Within WC, cubic Ag3Zn in Pm-3m is found to have a mean Fermi velocity of 12.18 10⁵ m/s, a shear modulus (Hill average) of 35.51 GPa, a Young's modulus (Hill average) of 96.87 GPa, an elastic constant C11 of 139.8 GPa, an elastic constant C12 of 108.0 GPa and an elastic constant C44 of 60.29 GPa.

hexagonal ZrN in P6_3/mmc was studied in PBE (remark: doubtful), where its mean Fermi velocity equals 4.622 10⁵ m/s.

Within PBEsol, CdIn in Pmmn (remark: doubtful) is found to have a mean Fermi velocity of 11.20 10⁵ m/s.

Within LDA, simple cubic As is found to have a mean Fermi velocity of 16.79 10⁵ m/s.

cubic ReO3 in Pm-3m (+1.5% biaxial strain in the (110) plane) was studied in PBEsol, where its mean Fermi velocity equals 8.439 10⁵ m/s, its energy relative to the unstrained cell equals 7.849 meV/atom and its mean in-plane stress, positive in tension equals 6.458 GPa.

Within PBE, orthorhombic Ag3Sb in Pmm2 (-2% biaxial strain in the (100) plane) (remark: doubtful) is found to have a mean Fermi velocity of 8.917 10⁵ m/s and an energy relative to the unstrained cell of 4.459 meV/atom.

Within PBEsol, rhombohedral LuGdTe2 in R-3m is found to have a mean Fermi velocity of 3.204 10⁵ m/s and a largest spin moment on one atom of 6.675 μB.

hexagonal CuNi in P-6m2 was studied in LDA, where its mean Fermi velocity equals 3.715 10⁵ m/s.

Within LDA, tetragonal Ge2Sn in I4/mmm (remark: doubtful) is found to have a mean Fermi velocity of 11.58 10⁵ m/s.

monoclinic AuGaSSe in Cm was studied in PBEsol+D3(BJ), where its mean Fermi velocity equals 2.670 10⁵ m/s.

cubic CrN in Fm-3m (on the lattice of NbN) was studied in PBE, where its mean Fermi velocity equals 2.292 10⁵ m/s, its spin polarisation near the Fermi level equals 79.52 % and its largest spin moment on one atom equals 2.740 μB. Measurements on unstrained CrN (phase not stated) find an ordered moment of 2.36 μB (for Cr, 4.2 K, low-temperature distorted phase, neutron diffraction).

beta1-Ni3Si (+2% biaxial strain in the (001) plane) was studied in r2SCAN, where its mean Fermi velocity equals 1.783 10⁵ m/s, its energy relative to the unstrained cell equals 7.772 meV/atom and its mean in-plane stress, positive in tension equals 5.981 GPa.

MoVN2 in P4/mmm was studied in PBE, where its mean Fermi velocity equals 4.312 10⁵ m/s.

trigonal ordered W0.5Mo0.5N in P3m1 was studied in WC (remark: doubtful), where its mean Fermi velocity equals 3.242 10⁵ m/s.

Within LDA, rhombohedral InBi in R-3m (remark: doubtful) is found to have a mean Fermi velocity of 11.91 10⁵ m/s.

cubic Co3Fe in Pm-3m was studied in PW91 (remark: doubtful), where its mean Fermi velocity equals 3.076 10⁵ m/s.

Within PBE, cubic RuAg2 in Fm-3m (on the lattice of RuCu2) (remark: doubtful) is found to have a mean Fermi velocity of 3.506 10⁵ m/s.

Within PBE+U, CaCuOSe in Pmmm (on the lattice of CaCuOS) is found to have a mean Fermi velocity of 5.552 10⁵ m/s.

Within PBEsol, MnTe in P63/mmc (+2% biaxial strain in the (0001) plane) is found to have a mean Fermi velocity of 3.219 10⁵ m/s, a largest spin moment on one atom of 3.642 μB, an energy relative to the unstrained cell of 2.921 meV/atom and a mean in-plane stress, positive in tension of 1.363 GPa. When MnTe (P63/mmc) is measured, the ordered moment is 4.62 μB (for Mn, at 2 K, by neutron diffraction, on a single crystal).

Li2InSn in Fm-3m (at 6 GPa) was studied in r2SCAN (remark: doubtful), where its mean Fermi velocity equals 12.67 10⁵ m/s.

Pt2SbAs in P-6m2 (-2% biaxial strain in the (0001) plane) was studied in r2SCAN (remark: doubtful), where its mean Fermi velocity equals 6.399 10⁵ m/s.

Within PBEsol, cubic InAg3 in Fm-3m (remark: doubtful) is found to have a mean Fermi velocity of 13.56 10⁵ m/s.

monoclinic MoN in C2/m was studied in r2SCAN+D3(BJ), where its mean Fermi velocity equals 4.628 10⁵ m/s and its energy relative to the P63/mmc structure equals 269.7 meV/atom.

B2 TiCu (started as P4/mmm) was studied in PBEsol, where its mean Fermi velocity equals 1.914 10⁵ m/s and its largest spin moment on one atom equals 0.000 μB.